| compound | symmetry | case | functional | remark | total magnetic moment per atom [Bohr magnetons per atom] | observed |
|---|---|---|---|---|---|---|
| Mn2Fe5Pd | P4mm | - | DFT (r2SCAN) | - | 2.6 | - |
| Sc2CrPd9 | P4/mmm | - | AM05 | - | 0.2 | - |
| Ta3Co7FeAl | P3m1 | - | HSEsol | - | 1.4 | - |
| FeCoPtNi | P2/m | - | DFT (PBEsol) | - | 1.4 | Fe0.25Co0.25Ni0.25Pt0.25 (alloy, Fm-3m): saturation moment per atom = 1.464 μB (magnetization isotherm at 50 K) |
| TiPt2CoGe2 | P-6m2 | - | DFT (r2SCAN) | - | 0.4 | - |
| CoNi6AgAl8 | Cmmm | - | DFT (r2SCAN) | - | 0.1 | - |
| Cs3RhO4 | I4/mmm | - | optB88-vdW | - | 0.2 | - |
| Fr2CuCl5 | P4/mmm | (001)-plane biaxial strain: -0.75% | hybrid DFT (HSE06) | doubtful: the k-mesh, or the interpolation on it, may be too coarse | 0.1 | - |
| Rh4NiCu | P3m1 | -2.4% uniaxial deformation along [0001], cell otherwise fixed | SCAN+rVV10 | - | 0.3 | - |
| Ba2ReNiO6 | Fm-3m | - | PBEsol+SOC | - | 0.2 | saturation moment per atom = 0.1 μB |
| ordered MgMnS1.5Te0.5 | Cm | magnetic configuration: parallel | hybrid DFT (HSE06) | - | 1.2 | - |
| Ag2FeSnS4 | Fmm2 | (001)-plane biaxial strain: +2%, cell clamped out of plane | DFT (PBEsol) | - | 0.0 | - |
| CoInAlSe4 | I-4 | - | CAM-B3LYP | - | 0.4 | - |
| layered lithium chromium oxide | - | ferromagnetic (10-11) planes stacked antiferromagnetically | DFT (r2SCAN) | - | 0.0 | - |
| Pt3AlNi4 | Pmm2 | - | hybrid DFT (HSE06) | - | 0.5 | - |
| Cr2Pd3Pt3 | Fmmm | ferromagnetic | DFT (LDA) | - | 0.7 | - |